formula & symmetry & functional & ΔEf [eV atom⁻¹] & measured \\
\hline
orthorhombic Mg8In3Bi2 & No. 65 & DFT (r2SCAN) & -0.13 & - \\
monoclinic ThI2Br2 & No. 12 & r2SCAN+rVV10 & -1.65 & - \\
tetragonal Ti2Co2Pd & No. 127 & DFT (r2SCAN) & -0.32 & - \\
cubic K4CaPu3O12 & No. 229 & DFT (r2SCAN) & -2.66 & - \\
cubic Sc4NiCu & No. 216 & DFT (r2SCAN) & -0.26 & - \\
tetragonal Y3P2Se & No. 139 & DFT (r2SCAN) & -1.99 & - \\
tetragonal Sr2ScPd3Sb4 & No. 115 & DFT (r2SCAN) & -0.92 & - \\
orthorhombic erbium orthoferrite & No. 62 & r2SCAN+U & -2.92 & formation enthalpy -1397 kJ/mol (compiled experimental thermochemistry) \\
monoclinic ZnInGaBr4 & No. 11 & r2SCAN+rVV10 & -0.77 & - \\
BaAuSbSe3 & P21/m & r2SCAN+rVV10 & -0.86 & - \\
K2GeBr4 & Fdd2 & r2SCAN+rVV10 & -1.36 & - \\
trigonal RbNa(BH4)2 & No. 156 & DFT (r2SCAN) & -0.41 & - \\